DFT results

* NaNbMo3Se6S2 (P6_3/mmc, no. 194): HSE06 hybrid DFT theoretical band gap 1.78 eV
* Sc2SnS4 (Cmcm, no. 63): r2SCAN meta-GGA E_form -1.67 eV atom⁻¹
* Ba2Sb2O7(211) (Imma, no. 74): r2SCAN meta-GGA surface energy γ 1.12 J m-2
* Sr4MnTi3O12 (Im-3m, no. 229): r²SCAN+U (on a learned potential's structures, which DFT didn't relax again where its forces were small, with any size correction from that potential's own relaxations) (remark: here with no correction for the supercell's size) E_m (Cu_i, lowest-barrier path) 1.62 eV
* TmAgS2 (I4_1md, no. 109): r2SCAN meta-GGA crystal density 6.66 g cm⁻³, formation energy with respect to competing phases 18 meV per atom
* Zr2N2Se (I4/mmm): HSE06 hybrid DFT theoretical band gap 1.43 eV
* MgVO2 (R-3m), (10-14) surface: r2SCAN meta-GGA surface energy γ 1.27 J m-2
* MgAlGe(101) (Pnma, no. 62): r2SCAN meta-GGA surface energy γ 0.66 J m-2
* EuIn30SnAs32 (P-43m, no. 215): r²SCAN+rVV10 cell volume per atom 28.5 Å³ per atom
* Nb3TeS3(12-30) (P6_3/m, no. 176): r²SCAN+rVV10 surface energy γ 0.84 J m-2
* Nb4O5 (P42/nmc): r2SCAN meta-GGA crystal density 7.02 g cm⁻³, cohesive energy per atom 6.85 eV atom⁻¹
* double perovskite LiLa2SbO6, ion: Cu, by: interstitial, directions: 1: HSE06 (on a learned potential's structures, which DFT didn't relax again where its forces were small, with any size correction from that potential's own relaxations, and in HSE06's lattice) HSE06 migration barrier of interstitial Cu along the lowest-energy path 1.49 eV
* LiPb4GdTh6Cl36 (P1): HSE06 hybrid DFT theoretical band gap 4.92 eV
* HfSn6O8 (R-3): r2SCAN meta-GGA crystal density 5.90 g cm⁻³, cohesive energy per atom 5.04 eV atom⁻¹
* Al4SiC4 (Pnnm, no. 58): HSE06 hybrid DFT theoretical direct band gap 2.08 eV [experiment: Al4SiC4 (hexagonal wurtzite-type Al4SiC4, P63mc): smallest direct gap 3.2 eV (phase modulated spectroscopic ellipsometry)]
* monoclinic GaTe (C2/m): HSE06 hybrid DFT cell volume per atom 33.5 Å³ per atom [experiment: volume 29.94 Å³/atom (diffraction)]
* CsSe3S3 (P-1): HSE06 hybrid DFT theoretical direct band gap 2.15 eV
* NiCu12Ga3 (P6_3/mmc, no. 194): r2SCAN meta-GGA elastic shear modulus 54 GPa, E 144 GPa
* Hf8O15F2 (P-1, no. 2): HSE06 hybrid DFT theoretical direct band gap 5.79 eV
* Ru2Rh3(0001) (R-3m, no. 166): BEEF-vdW, on RPBE's structures ΔE_ads of N* (DFT, BEEF-vdW) -0.20 eV, ΔE_ads of O* (DFT, BEEF-vdW) 0.26 eV, BEEF-vdW adsorption energy of N relative to that of O -0.46 eV
* K15NaZn8Ge8O31(O2) (P1, no. 1): HSE06 hybrid DFT theoretical direct band gap 4.60 eV
* W2N3(11-24) (P6_3/mcm, no. 193): r2SCAN meta-GGA surface energy γ 2.48 J m-2
* LiIr4Al3 (I4/mmm, no. 139): r²SCAN+rVV10 bulk modulus K 233 GPa
* CoPd2Pt2 (R-3m): r2SCAN meta-GGA crystal density 15.24 g cm⁻³, formation energy with respect to competing phases 29 meV per atom, cohesive energy per atom 4.94 eV atom⁻¹, DOS(E_F) 0.92 per eV per atom